DFT results

Crystal	Symmetry	Case	Theory	Remark	Result	measured
InGa₂AlSbAs₃	Cm	-	PET-OMAD-S (machine-learned potential)	-	volume 25.5 Å³/atom	-
VCoSi	Pnma	(100) slab, slab thickness = 11.9 Å	PBEsol	-	density of electronic states g(E) within roughly 0.2 eV on either side of the Fermi level 0.770 states/eV per atom	-
ZnBi	Pbca	-	PET-OMAD-S (machine-learned potential)	-	volume 26.2 Å³/atom	ZnBi (P63mc): volume 33.44 Å³/atom (diffraction)
In₄TeSeS₂	Cm	2D sheet, 2-layer stack	PBE+D3(BJ)	doubtful	ionisation energy 5.41 eV	-
ZrSiN₂O	Cm	-	PBEsol	-	CBM effective mass 1.17 m_0	-
TaTe₂ (tantalum ditelluride)	P6₃/mmc	Se replacing Te, site fraction 1/16	optB88-vdW	doubtful: the cells may differ in a second way, such as a distortion that only some of them made, so their differences needn't come from the stated change	density of electronic states g(E) within roughly 0.4 eV on either side of the Fermi level 0.608 states/eV per atom	-
δ-MoN	P63mc	neutral Mo vacancy (site 2 of 2), 32-atom cell	PBE	-	density of electronic states g(E) within roughly 0.4 eV on either side of the Fermi level 0.447 states/eV per atom	-
Ti₃Cu₂Al₂	I4mm	-	r²SCAN+rVV10	-	density of electronic states g(E) within roughly 0.4 eV on either side of the Fermi level 0.640 states/eV per atom	-
Pt (platinum)	Fm3̄m	(001) slab, slab thickness = 9.9 Å	PBE	-	surface formation energy 1.86 J m⁻²	Pt (Fm-3m): mean surface energy 2.49 J/m² (by extrapolating the liquid's surface tension to 0 K)
scheelite zirconium germanate	-	(001) slab, slab thickness = 5.3 Å	PBE	-	calculated band gap Eg 3.68 eV	-
Cd2SSe	P3m1	-	PBEsol	-	cell parameter a 4.216 Å; c 6.882 Å	-
In₂GaAlAs₄	Cm	(010) slab, slab thickness = 10.4 Å	PBEsol	-	ionisation energy 5.01 eV	-